Calculated properties

According to PBEsol, Cs2BaSrBi2 (P-4m2) has a volume of 50.6 Å³ per atom.

According to PBEsol, ZnSc₂SnN₄ (I4̄, tetragonal) (remark: without LO-TO splitting) has a highest zone-center phonon frequency of 625 cm⁻¹.

According to r²SCAN+D3(BJ), V₃S₂Se₄ (P3̄m1, trigonal) (on the lattice of Sn3S2Se4) has a theoretical band gap of 0.00 eV.

According to PBEsol+D3(BJ), Ag₂CdGeS₄ (I4̄, tetragonal) (+0.75% biaxial strain in the (001) plane) has a theoretical smallest direct gap of 0.728 eV. When unstrained Ag2CdGeS4 (orthorhombic, Pna2_1, Pna21) is measured, the band gap is 2.32 eV.

At the PBEsol level, CdLa₃O (Pm3̄m, cubic) (+1% uniaxial strain along [110]) shows an energy relative to the unstrained cell of 0.627 meV/atom and a uniaxial stress, positive in tension of 0.844 GPa.

At the LDA level, MgZn3Se4 (P-43m) shows an elastic constant C44 of 35.04 GPa, a Poisson's ratio (Hill average) of 0.328, a longitudinal speed of sound in a polycrystal of 4.478 km/s, a transverse speed of sound in a polycrystal of 2.267 km/s and an elastic Debye temperature of 268.1 K.

According to HSE06, Zn₄S₂SeTe (P4̄m2, tetragonal) has a theoretical smallest direct gap of 2.039 eV.

At the PBEsol level, Au₆LiAg (Cmmm, orthorhombic) (+1.5% uniaxial strain along [010]) shows a lowest optical phonon at the zone centre (negative if imaginary) of 53.14 cm⁻¹.

At the GW (G0W0 from r²SCAN) level, zinc telluride (P6₃mc, hexagonal) (at 1 GPa) shows a theoretical smallest direct gap of 2.529 eV. In experiments on ZnTe (F-43m) at ambient pressure, the band gap is 2.39 eV (2 K).

According to HSEsol, L12 HfIr₃ has a lowest optical phonon at the zone centre (negative if imaginary) of 145.1 cm⁻¹.

At the r²SCAN level, Li₃SbSe₂Te₂ (Cmm2, orthorhombic) shows a mean electron effective mass of 0.48 electron masses.

According to r²SCAN+D3(BJ), thionyl fluoride (P1, triclinic) has a lowest optical phonon at the zone centre (negative if imaginary) of 71.86 cm⁻¹.

According to HSE06, CsGaSe₂ (C2/c, monoclinic) has a volume of 35.9 Å³ per atom.

At the PBEsol level, Y₃Sc₂Al₂N₇ (I4/mmm, tetragonal) shows a volume of 12.1 Å³ per atom.

According to HSE06, Mg4NbVAs6 (Cm) has a theoretical band gap of 0.00 eV.

At the HSE06 level, Ba₃SiS₅ (I4/mcm, tetragonal) (remark: doubtful: it includes the strain energy of another functional's geometry) shows a formation energy of -1.91 eV per atom.

At the r²SCAN level, stannite-type Ag₂ZnGeS₄ (remark: without LO-TO splitting) shows a highest zone-center phonon frequency of 375 cm⁻¹.

According to HISS, CsYIn₂Br₆ (R3, rhombohedral) has an elastic constant C33 of 12.21 GPa, an elastic constant C44 of 4.29 GPa, a highest zone-centre vibration of the computed cell of 183.0 cm⁻¹, a Poisson's ratio (Hill average) of 0.424, a longitudinal speed of sound in a polycrystal of 1.958 km/s and a transverse speed of sound in a polycrystal of 0.709 km/s.

According to HSE06, InYSn₂ (P4/mmm, tetragonal) has a formation energy of -0.48 eV per atom.

At the HSE06 level, CsNa₂LaBr₆ (R3, rhombohedral) shows a theoretical smallest direct gap of 5.622 eV.

According to r²SCAN, Al₂Se₂Te (I4₁md, tetragonal) has a hole mass (harmonic mean over directions) of 1.578 m_e.

At the r²SCAN level, hexagonal sodium phosphide (P6₃/mmc, hexagonal) shows a volume of 22.9 Å³ per atom. In the lab, Na3P (P63/mmc) shows a volume of 23.32 Å³/atom (165 K, diffraction).

At the r²SCAN level, ordered W₀.₅Mo₀.₅Si₂ (P4/mmm, tetragonal) shows a density of states within about 0.2 eV of the Fermi level of 0.070 states/eV per atom, a Drude plasma energy (mean over directions) of 2.473 eV, a Drude plasma energy (in the basal plane) of 2.319 eV, a Drude plasma energy (along c) of 2.756 eV, a resistivity times mean free path, ρλ (mean over directions) of 55.82 10⁻¹⁶ Ω m² and a resistivity times mean free path, ρλ (in the basal plane) of 60.45 10⁻¹⁶ Ω m².

According to revPBE0, CdZn₃S₃Te (Cm, monoclinic) (+1.5% uniaxial strain along [100]) has a theoretical smallest direct gap of 1.865 eV, an energy relative to the unstrained cell of 1.111 meV/atom and a uniaxial stress, positive in tension of 1.009 GPa.

At the PBEsol level, InGaPSb (P222₁, orthorhombic) shows a formation energy of -0.12 eV per atom.

At the r²SCAN level, BaY (P3̄m1, trigonal) (remark: doubtful) shows a resistivity at 300 K of 128.1 μΩ cm.

At the GLLB-SC level, PbMg₃SeTe₃ (P3m1, trigonal) shows a mean electron effective mass of 0.81 electron masses.

According to r²SCAN, Cu₄Al₃GaGe₄ (I4mm, tetragonal) has a formation energy of 0.03 eV per atom.

At the PBEsol level, KCuS (Cmcm) shows a formation energy of -0.72 eV per atom.

According to SCAN, TiZrSSe₃ (P3m1, trigonal) has a density of states within about 0.2 eV of the Fermi level of 0.305 states/eV per atom.

At the HSE06 level, Cs₂AuBr (R3̄m, rhombohedral) shows a volume of 50.8 Å³ per atom.

According to HSE06+D3(BJ), Hg₂PI₂ (P1̄, triclinic) has a bulk modulus of 19 GPa.